Calculated properties

When CAuClSe (space group Cmcm, No. 63) (biaxially strained by -0.5% in the (010) plane) is calculated with r2SCAN+D3(BJ), the calculated direct band gap is 2.036 eV.

When Pt2TiS2Se4 (space group Cm, No. 8) (+1.5% shear deformation between [100] and [010]) is calculated with optPBE-vdW, the calculated direct band gap is 0.580 eV.

When SiC2N4 (space group Pn-3m, No. 224) (biaxially strained by +2.4% in the (111) plane) is calculated with HSE06, the calculated direct band gap is 5.575 eV, the median of the energy distribution of optical transitions is 8.039 eV, the energy relative to the unstrained structure is 0.714 meV per atom and the direction-averaged in-plane stress σip (positive for tension) is 0.438 GPa.

We ran HSE03 on Ba2Ca2AsBiS (space group I4mm, No. 107) (in the Ba2Ca2SbBiS lattice) and found that its calculated direct band gap is 0.944 eV.

When C5FeO5 (space group C2/c) (+2.4% biaxial strain in the (100) plane) is calculated with MN12-SX, the calculated direct band gap is 4.863 eV.

When cotunnite HfO2 (space group Pnma) (+2% uniaxial strain along [010]) is calculated with QSGW, the calculated direct band gap is 5.964 eV and the median of the energy distribution of optical transitions is 11.36 eV. When unstrained HfO2 (phase not stated) is measured, the smallest direct gap is 5.9 eV.

When GaAu2AsSe4 (space group I-4, No. 82) (in the Ag2GaAsSe4 lattice) is calculated with PBE0-1/3, the calculated direct band gap is 2.368 eV and the median of the energy distribution of optical transitions is 4.292 eV.

We ran rev-vdW-DF2 on C24H18N6 (space group P-1) and found that its calculated direct band gap is 0.234 eV.

We ran DD-r2SCANH on Ba2MgS3 (space group P-3m1) and found that its calculated direct band gap is 3.939 eV.

We ran PBE0 on SnPb7S6Se2 (space group P2/m, No. 10) (biaxially strained by +3% in the (100) plane) and found that its calculated direct band gap is 1.090 eV.

We ran r2SCAN+rVV10 on F (space group Fmmm, No. 69) (P = 4 GPa) and found that its calculated direct band gap is 3.045 eV.

We ran SCAN0 on C26H16O2 (space group P2_1/c, No. 14) (P = 1 GPa) and found that its calculated direct band gap is 3.251 eV.

We ran HSE06+D3 on ordered Ga0.75Al0.25Se0.625S0.375 (space group P3m1, No. 156) (+3% biaxial (0001) strain at constant perpendicular cell length) and found that its calculated direct band gap is 1.776 eV, its directionally averaged hole effective mass (harmonic mean) is 0.801 m_0, its energy relative to the unstrained structure is 16.28 meV per atom and its direction-averaged in-plane stress σip (positive for tension) is 3.500 GPa.

We ran rVV10 on GeH3F2NOS (space group P-1) (at 0.5 GPa) and found that its calculated direct band gap is 4.744 eV.

We ran HSE06 on ordered CaS0.25Se0.75 (space group R-3m, No. 166) and found that its calculated direct band gap is 4.011 eV.

When ordered Ba0.5Sr0.5Al2S4 (space group C222, No. 21) is calculated with SG4, the calculated direct band gap is 3.811 eV.

We ran PBEsol on MgGeIn2Sb2O8 (space group Cm, No. 8) and found that its calculated direct band gap is 1.917 eV.

When Hg2Mg3S4Se (space group I-4m2) is calculated with HSE06, the calculated direct band gap is 2.389 eV.

We ran r2SCAN on HfWO5 (space group Cm) (on the lattice of TiWO5) and found that its calculated direct band gap is 0.936 eV.

We ran GW (G0W0@HSE06) on ordered Cs0.5Rb0.5Cu3Se2 (space group Cm, No. 8) and found that its calculated direct band gap is 1.071 eV.

When ordered Hf0.5Zr0.5Mo2O8 (space group C2, No. 5) (biaxially strained by -1% in the (001) plane) is calculated with GW (G0W0@r2SCAN), the calculated direct band gap is 4.674 eV and the median of the energy distribution of optical transitions is 8.648 eV.

We ran evGW0@PBEsol on AuRb2Br7 (space group I4/mmm, No. 139) and found that its calculated direct band gap is 3.112 eV.

When ordered In0.5Ga0.25Al0.25P (space group R3m, No. 160) (in the In2GaAlAs4 lattice) is calculated with HSE03, the calculated direct band gap is 1.026 eV.

When powellite (MoCaO4) (biaxially strained by -2% in the (001) plane) is calculated with HSE06@PBE, the calculated direct band gap is 5.225 eV. Experimentally, unstrained MoCaO4 (tetragonal scheelite, I41/a) has a band gap of 3.79 eV (powder, UV-vis diffuse reflectance).